GGA-PBEsol run on Mg3ZnO4 [Pmm2] finished: volume = 11.1 Å³/atom
GGA-PBE run on ordered In0.5Ga0.5P0.5As0.5 [R3m], biaxially strained by +1.5% in the (0001) plane, cell otherwise fixed finished: lowest optical phonon at the zone centre (negative if imaginary) = 56.56 cm⁻¹
HSE06@PBE run on Mg7PbSe6Te2 [Amm2] finished: theoretical band gap = 2.38 eV
PET-OMAD-S+D3(BJ) (machine-learned potential) run on InGa2Sb3 [I-4m2], +1.2% biaxial strain in the (100) plane finished: lowest optical phonon at the zone centre (negative if imaginary) = 39.34 cm⁻¹
DFT-LDA run on SnMoSe4, freestanding sheet, uniaxial strain of +0.8% in the sheet plane, transverse to the shortest primitive vector (remark: doubtful) finished: energy relative to the unstrained cell = 0.270 meV/atom
PET-OMAD-S (machine-learned potential) run on wurtzite mercury selenide, in the CdSe lattice finished: elastic constant C44 = 9.92 GPa, Poisson's ratio (Hill average) = 0.406, longitudinal speed of sound in a polycrystal = 2.931 km/s, transverse speed of sound in a polycrystal = 1.163 km/s, elastic Debye temperature = 129.0 K [measured: unstrained HgSe (F-43m): Poisson's ratio = 0.361 (isotropic average of measured elastic constants), Debye temperature = 151 K]
DFT-LDA run on Si3Ge2Sn [P3m1], biaxial ε∥ = +0.5%, (0001) plane finished: volume = 22.5 Å³/atom
r2SCAN meta-GGA run on VNbC2 [R-3m] finished: lattice constant a = 3.068 Å, lattice constant c = 14.90 Å, density = 6.885 g/cm³, mean distance to the nearest neighbour = 2.143 Å
SevenNet-l3i5+D3(BJ) (machine-learned potential) run on Cs2AgGaCl6 [P-3m1], +2.4% [0001] uniaxial strain finished: lowest optical phonon at the zone centre (negative if imaginary) = 24.33 cm⁻¹
PET-OMAD-S (machine-learned potential) run on Sr2BN2Cl [R-3m] (remark: without LO-TO splitting) finished: highest zone-center phonon = 1728 cm-1
GGA-PBEsol run on CdRuP2 [R3m] finished: density of states within about 0.2 eV of the Fermi level = 0.806 states/eV per atom, mean Fermi velocity = 3.693 10⁵ m/s
GGA-PBEsol run on MoReS2Te2 [Imm2], biaxial ε∥ = +2.4%, (001) plane (remark: doubtful: the average over energy may be far from the value at the Fermi level itself, and can even change the other way) finished: density of states within about 0.4 eV of the Fermi level = 0.419 states/eV per atom
GGA-PBEsol run on Ce3ZrO8 [C2/m], biaxial ε∥ = -1.5%, (100) plane (remark: doubtful) finished: hole mass (harmonic mean over directions) = 1.829 m_e
GGA-PBEsol run on CdZnSnO4 [Pmma] finished: volume = 12.9 Å³/atom
optB88-vdW run on BiAgO2 [R-3m] finished: shear modulus (Hill average) = 18.31 GPa, Young's modulus (Hill average) = 51.23 GPa, elastic constant C11 = 109.8 GPa, elastic constant C12 = 52.48 GPa, elastic constant C13 = 72.06 GPa
rVV10 run on ordered WSe0.25Te1.75 [Pm] finished: electron effective mass = 0.56 m_e
WC run on ordered Zr0.5Hf0.5VSi2 [Pmm2], under 4 GPa finished: density of states within about 0.2 eV of the Fermi level = 0.487 states/eV per atom
GGA-PBEsol run on perovskite KMgF3 [Pm-3m], +2% biaxial strain in the (001) plane (remark: without LO-TO splitting) finished: highest zone-center phonon = 500 cm-1 [measured: unstrained KMgF3 (Pm-3m): highest zone-centre phonon = 456.7 cm⁻¹ (single crystal, infrared reflectivity at room temperature)]
GGA-PBE run on ordered Ta0.5Nb0.5W [F-43m] finished: density of states within about 0.2 eV of the Fermi level = 0.703 states/eV per atom, mean Fermi velocity = 6.788 10⁵ m/s, shear modulus (Hill average) = 74.84 GPa, Young's modulus (Hill average) = 203.6 GPa, elastic constant C11 = 373.3 GPa, elastic constant C12 = 177.1 GPa
GGA-PBEsol run on LiF [Fm-3m], +0.5% uniaxial strain along [001] finished: volume = 8.0 Å³/atom [measured: unstrained LiF (Fm-3m): volume = 8.17 Å³/atom (diffraction)]
WC run on TaSe2 (tantalum diselenide), freestanding sheet, uniaxial Δa/a0 = -1.5%, with a the shortest lattice vector finished: density of states within about 0.2 eV of the Fermi level = 0.792 states/eV per atom
GFN1-xTB (tight binding) run on ordered AlP0.5As0.5 [P-4m2] finished: elastic constant C44 = 43.79 GPa, Poisson's ratio (Hill average) = 0.292, Vickers hardness (empirical estimate) = 5.037 GPa, longitudinal speed of sound in a polycrystal = 6.059 km/s, transverse speed of sound in a polycrystal = 3.283 km/s, elastic Debye temperature = 392.6 K
PBE+D3(BJ) run on RuS2 (ruthenium disulfide) [Pnnm] finished: volume = 15.1 Å³/atom [measured: RuS2 (Pa-3): volume = 14.72 Å³/atom (diffraction)]
r²SCAN+rVV10 run on SnCdO2 [P2_1/m], in the SnZnO2 lattice finished: theoretical band gap = 0.32 eV